GGA-PBEsol gives orthorhombic OsB2 [Pmmn] a calculated band gap of 0.00 eV. In experiments on it, the band gap is 0 eV (orthorhombic, metallic, no gap).
GGA-PBE predicts that TiRhCuAl [P4mm] has a calculated band gap of 0.00 eV.
DFT-LDA predicts that MgO [Fm-3m] has a calculated band gap of 4.67 eV. Measurements on MgO (Fm-3m) find a band gap of 7.8 eV.
GGA-PBE predicts that CSi7 [P-4m2] has a calculated band gap of 0.00 eV.
GGA-PBE gives HfC [Fm-3m] (fixed TaC cell) a calculated band gap of 0.00 eV.
r²SCAN gives AlVC2 [R-3m] (fixed AlNbC2 cell) a calculated band gap of 0.00 eV.
HSE predicts that ordered Sc0.5Al0.5N [P4/nmm] has a calculated band gap of 1.27 eV.
DFT-LDA predicts that ordered ZnSe0.5Te0.5 [P-4m2] (at p = 4 GPa) has a calculated band gap of 1.06 eV. In experiments on ZnSe0.5Te0.5 (alloy, F-43m) at ambient pressure, the band gap is 2.12 eV.
HSE06@PBE predicts that ordered Cd0.25Zn0.75O [P-43m] has a calculated band gap of 1.95 eV. When Cd0.25Zn0.75O (alloy, P63mc) is measured, the band gap is 2.46 eV (film, near-band-edge luminescence).
PBE+rVV10L predicts that D022 NbAl3 [I4/mmm] has a calculated band gap of 0.00 eV. In experiments on NbAl3 (phase not stated), the band gap is 0 eV (metallic, no gap).
GGA-PBEsol gives Na2CuO2 [I4/mmm] a calculated band gap of 0.00 eV.
GGA-PBE predicts that TaMo [P4/mmm] (SL with (m, n) = (3, 3)) has a calculated band gap of 0.00 eV.
GW (G₀W₀@PBEsol) predicts that YAlN2 [P3m1] (-2% (0001) biaxial strain) has a calculated band gap of 2.67 eV.
GGA-PBE gives In2AlN3 [P3m1] (fixed Ga2AlN3 cell) a calculated band gap of 0.74 eV.
GGA-PBEsol gives LuCuS2 [P3m1] a calculated band gap of 1.20 eV.
HSEsol gives ordered InP0.75As0.25 [I-42m] a calculated band gap of 1.07 eV.
PBE0@PBE gives YGaN2 [P-4m2] (-3% equibiaxial strain in (001), other strain components zero) a calculated band gap of 2.43 eV.
HSE06@PBE gives NaN3 [R-3m] (at p = 3 GPa) a calculated band gap of 5.13 eV.
DFT-LDA gives zincblende ZnS [F-43m] ([001]–[110] shear strain: +4.5%) a calculated band gap of 1.91 eV. In the lab, unstrained ZnS (cubic, F-43m) shows a band gap of 3.68 eV (298 K).
GGA-PBE gives ordered Mg0.5Zn0.5Se [R-3m] ([11-20]–[0001] shear strain: +3.38%) a calculated band gap of 0.35 eV.
GW (G₀W₀@PBE) predicts that cubic CdS [F-43m] (uniaxial strain ∥ [111]: +2.4%) has a calculated band gap of 1.85 eV. In the lab, unstrained CdS (sphalerite, F-43m) shows a band gap of 2.4 eV.
GFN1-xTB (tight binding) predicts that 3C-SiC [F-43m] (+4.5% biaxial strain in the (110) plane) has a calculated band gap of 1.72 eV. When unstrained SiC (cubic, F-43m) is measured, the band gap is 2.39 eV (300 K).
HSE predicts that half-Heusler LiAlSi (+1% (110) biaxial strain) has a calculated band gap of 0.46 eV.
WC predicts that fluorite-type LuH2 [Fm-3m] has a calculated band gap of 0.00 eV. As measured, it has a band gap of 0 eV (cubic fluorite, metallic, no gap).
HSE06@PBE predicts that HfSiC2 [P3m1] (at p = 4 GPa) has a calculated band gap of 1.92 eV.
GGA-PBE predicts that Al2CGe [P63/mmc] has a calculated band gap of 0.00 eV.
DFT-LDA predicts that LiBSiO4 [I-4] has a calculated band gap of 6.45 eV.
GW (G₀W₀@PBE) predicts that CaCd2P2 [P-3m1] has a calculated band gap of 1.47 eV. As measured, it has a band gap of 1.58 eV (powder, photoluminescence).
GW (G₀W₀@PBE) predicts that rock-salt NaCl [Fm-3m] (+0.8% uniaxial strain along [110]) has a calculated band gap of 8.03 eV. In experiments on unstrained NaCl (NaCl type, Fm-3m), the band gap is 8.5 eV.
DFT-LDA predicts that ZnO [F-43m] (at 1.5 GPa) has a calculated band gap of 0.61 eV. In experiments on ZnO (zinc blende, F-43m) at ambient pressure, the band gap is 3.27 eV.
GGA-PBEsol gives OsAsS [P21/c] (fixed FeAsS cell) a calculated band gap of 1.21 eV.
GGA-PBEsol gives La4O4SeS [C2/m] a calculated band gap of 2.63 eV.